Computed values

| compound | symmetry | system | experiment | method | volume [Å³ per atom] |
|---|---|---|---|---|---|
| Ge₃SnSe₂Te₂ | P4/mmm | - | - | r2SCAN | 26.0 |
| Au | Fm-3m | +1.2% uniaxial strain along [110] | unstrained Au (Fm-3m): volume 16.88 Å³/atom (293 K, diffraction) | PBEsol | 17.0 |